DFT results

ZnNaRb2F6 in No. 225 was studied in PBEsol, where its volume equals 15.0 Å3/atom.
When unstrained C16H4Cl4N4 (P-1) is measured, the volume is 12.89 Å³/atom (296 K, diffraction). C16H4Cl4N4 in No. 2 (+0.5% equibiaxial strain in (010)) was studied in rVV10, where its volume equals 12.4 Å3/atom.